{"formula": "ordered Zn0.5Cd0.5Se0.25Te0.75", "sg": "C2, no. 5", "xc": "hybrid DFT (HSE06)", "computed min. direct gap [eV]": 1.755}
{"formula": "Ti2SnPb3O9", "sg": "Cmmm, no. 65", "case": "pressurized to 3 GPa", "xc": "DFT (PBEsol)", "V/N [Å3/atom]": 12.4}
{"formula": "MnSiN2", "sg": "Pna2_1, no. 33", "case": "opposite spins on successive (001) layers", "xc": "DFT (r2SCAN)", "ρ_calc [g/cm³]": 4.274, "mean NN distance [angstrom]": 1.832, "lab value": "MnSiN2 (β-NaFeO2 type, Pna21): density = 4.22 g/cm³ (directly measured, not X-ray)"}
{"formula": "InBBi2", "sg": "R3m, no. 160", "xc": "DFT (PBE)", "formation enthalpy [eV/atom]": 0.55}
{"formula": "AlPt2", "sg": "P6_3/mmc, no. 194", "xc": "DFT (PBEsol)", "formation enthalpy [eV/atom]": -0.81, "lab value": "AlPt2 (Pmma): formation enthalpy = -264 kJ/mol (quoted from the de Boer 1988 and Pretorius 1991 compilations)"}
{"formula": "TiSnPb2O6", "sg": "I4/m, no. 87", "case": "(100) plane strained biaxially by -2%", "xc": "DFT (PBE)", "computed band gap [eV]": 2.23}
{"formula": "Ni2PdPtGe4", "sg": "Pm, no. 6", "xc": "DFT (PBE)", "V/N [Å3/atom]": 15.5}
{"formula": "Lu2F3Cl3", "sg": "P-6m2, no. 187", "xc": "DFT (PBEsol)", "lowest zone-center optical phonon frequency (negative if imaginary) [cm-1]": -143.7}